Computed values

- cubic indium phosphide (F-43m): DFT-HSE06 E_form -0.34 eV atom⁻¹; vs measured: formation enthalpy -88.7 kJ/mol (298 K)
- Ba3GeS5 (Pnma): rVV10 E_form -1.71 eV atom⁻¹
- MnP-type palladium monogermanide: r²SCAN-L E_form -0.37 eV atom⁻¹
- YVO4 (I41/amd): r²SCAN+D3 E_form -3.30 eV atom⁻¹
- T′-neodymium cuprate: HSEsol E_form -2.75 eV atom⁻¹
- α-bismuth triborate: DFT-PBE (remark: it relaxed far from the starting structure) E_form -2.14 eV atom⁻¹
- spinel ZnCr2Se4: PBE+U E_form -0.66 eV atom⁻¹
- tetragonal tetraberyllium boride (P4/nmm): r²SCANh E_form -0.01 eV atom⁻¹; vs measured: formation enthalpy -18.8 kcal/mol (298 K)
- CsCu2I3 (Cmcm): DFT-PBE E_form -0.63 eV atom⁻¹
- AlTi4N3 MAX phase: r²SCAN+D3 E_form -1.69 eV atom⁻¹
- haydeeite (Cu3Mg(OH)6Cl2): revTPSS E_form -0.95 eV atom⁻¹
- monoclinic germanium phosphide: rVV10 E_form -0.01 eV atom⁻¹; vs measured: formation enthalpy -21 kJ/mol, or -0.11 eV/atom (298.15 K)
- Sc5Sn3 (P63/mcm): DFT-r2SCAN E_form -0.75 eV atom⁻¹
- rhombohedral AgBiP2Se6 (R-3): DFT-r2SCAN E_form -0.25 eV atom⁻¹
- FeB-type manganese monoboride: SCAN E_form -0.43 eV atom⁻¹; vs measured: formation enthalpy -75.31 kJ/mol, or -0.3903 eV/atom (298 K)
- rutile zinc fluoride: PET-OMat (a learned potential that was trained on PBE), at its own relaxed structure and not DFT's E_form -2.29 eV atom⁻¹; vs measured: formation enthalpy -764.4 kJ/mol, or -2.641 eV/atom (298 K, fluorine bomb calorimetry)
- pyrophanite (manganese titanate): DFT-PBEsol E_form -2.43 eV atom⁻¹; vs measured: formation enthalpy -1359 kJ/mol (298 K, Kubaschewski's thermochemical tables)
- monoclinic indium(III) chloride (C2/m): DFT-PBEsol E_form -1.19 eV atom⁻¹; vs measured: formation enthalpy -128.4 kcal/mol (298 K)
- triclinic TlInP2Se6 (P-1): DFT-r2SCAN E_form -0.38 eV atom⁻¹
- CeNi2Al3 (P6/mmm): r²SCAN+D4 E_form -0.61 eV atom⁻¹
- tetragonal Th3Si2 (P4/mbm): r²SCAN+rVV10, corrected for spin-orbit coupling E_form -0.70 eV atom⁻¹; vs measured: formation enthalpy -279.6 kJ/mol, or -0.5796 eV/atom (298 K)
- kyawthuite (BiSbO4) (C2/c): revPBE+D3 E_form -1.36 eV atom⁻¹
- SnP2S6 (R3): RPBE E_form -0.24 eV atom⁻¹
- CdCl2-type nickel chloride: RPBE (remark: it relaxed far from the starting structure) E_form -0.62 eV atom⁻¹; vs measured: formation enthalpy -305.3 kJ/mol (298 K)
- α-Mg3Bi2 (P-3m1): vdW-DF-cx E_form -0.25 eV atom⁻¹; vs measured: formation enthalpy -126.8 kJ/mol
- rhombohedral thallium bismuth sulfide (R-3m): r²SCAN, corrected for spin-orbit coupling E_form -0.37 eV atom⁻¹
- inverse Heusler Fe2CoGa: r²SCAN+rVV10 E_form -0.13 eV atom⁻¹
- monoclinic calcium titanium silicate (C2/c): revPBE E_form -2.88 eV atom⁻¹; vs measured: CaTiSiO5 (titanite, P21/c): formation enthalpy -2598 kJ/mol
- monoclinic strontium chromate: DFT-HSE06 E_form -2.21 eV atom⁻¹; vs measured: formation enthalpy -1435 kJ/mol (monoclinic)
- B2 CoAl (Pm-3m): DFT-PBE E_form -0.59 eV atom⁻¹; vs measured: formation enthalpy -26.4 kcal/mol, or -0.572 eV/atom (298 K)
- monoclinic Li2In2GeS6 (Cc): PBE0 E_form -0.89 eV atom⁻¹
- Ag3CuS2 (I41/amd): DFT-HSE06 E_form -0.16 eV atom⁻¹